CdI2-type hafnium diselenide, (0001) in-plane biaxial strain of +3% / LAK / calculated smallest direct gap: 1.609 eV [observed: unstrained HfSe2 (1T, P-3m1): smallest direct gap 2.02 eV (reflectivity)]
HfSSe (space group P3m1) / HSE06 hybrid DFT / calculated band gap: 1.2 eV
NaMoO2 (space group R-3m) / r2SCAN meta-GGA / lattice constant a: 2.836 Å / lattice constant c: 17.69 Å / density: 6.100 g/cm³ / mean distance to the nearest neighbour: 2.167 Å [observed: a = 2.92, c = 17.12 Å (α-NaFeO2 type)]
GdAg3Ga6Al (space group R-3c) / PBE+U / volume: 19 Å³/atom
Hf2ZrN2 (space group R-3m), (10-10) in-plane biaxial strain of +1.2% / DFT (PBE) / strain normal to the (10-10) plane: -0.688 %
MgLa2O4 (space group I4/mmm), [110]–[001] shear strain: +1.5% / MACE-MPA-0+D3(BJ) (machine-learned potential) / energy relative to the unstrained cell: 0.711 meV/atom / shear stress: 1.128 GPa
Hf7V (space group P-6m2), (0001) in-plane biaxial strain of +1% / DFT (PBEsol) (remark: doubtful) / lattice constant a: 3.174 Å / lattice constant c: 19.22 Å / density: 12.87 g/cm³ / mean distance to the nearest neighbour: 2.975 Å / shortest distance from V to its first shell of neighbours: 2.788 Å / longest distance from V to its first shell of neighbours: 3.174 Å
LiFeI4, sheet / DFT-LDA / largest spin moment on one atom: 3.046 μB
bcc titanium / DFT-LDA / volume: 16 Å³/atom [observed: volume 17.68 Å³/atom (298 K, diffraction)]
Pb2SbTaO6 (space group Amm2) / DFT (PBEsol) / electron effective mass: 0.61 m_e
Tl2ZnTiS4 (space group C2/m), [100]–[010] shear strain: +1.5% / DFT (PBE) / hole mass (harmonic mean over directions): 0.558 m_e / energy relative to the unstrained cell: 0.332 meV/atom / shear stress: 0.330 GPa
NbTa2Ge2Si4 (space group C2) / MACE-MPA-0 (machine-learned potential) / formation energy: -0.4 eV/atom
WRu (space group R-3m) / DFT (PBEsol) / volume: 15 Å³/atom
In3GaP2As2 (space group Amm2), under 2 GPa / HSE06@PBE / calculated band gap: 1.0 eV
ordered Al0.5Ga1.5O3 (space group R3) / MACE-MPA-0 (machine-learned potential) / volume: 10 Å³/atom
Zr2NiSi4 (space group Cmcm) / DFT (PBE) / largest spin moment on one atom: 0.000 μB
Sr2HfTiO6 (space group P4/mmm), ordered P4/mmm structure with 67% unlike-atom pairs / DFT (PBE) (remark: doubtful: it includes the strain energy of another functional's geometry) / energy relative to the Fm-3m order: 6.612 meV/atom
wurtzite indium phosphide / DFT (PBE) / lowest optical phonon at the zone centre (negative if imaginary): 53.40 cm⁻¹
AgHgPS3 (space group Cc) / r2SCAN meta-GGA / density: 5.457 g/cm³ / mean distance to the nearest neighbour: 2.244 Å / lattice constant a: 6.500 Å / lattice constant b: 11.19 Å / lattice constant c: 7.848 Å / β of the conventional cell: 111.8 °
In3FeO6 (space group Pc) / PBE+U / lattice constant a: 5.773 Å / lattice constant b: 5.464 Å / lattice constant c: 7.980 Å / β of the conventional cell: 94.40 °
Pb3Si4C5Ge2 (space group Cm) / MACE-MPA-0 (machine-learned potential) / volume: 17 Å³/atom
NbV3O8 (space group Immm) / PET-OMat-S (machine-learned potential) / volume: 11 Å³/atom
Zn6SSe4Te (space group P3m1) / HSE03 / calculated band gap: 1.1 eV
SrNbO2Se (space group P4/mmm) / DFT-LDA / density of states within about 0.2 eV of the Fermi level: 0.305 states/eV per atom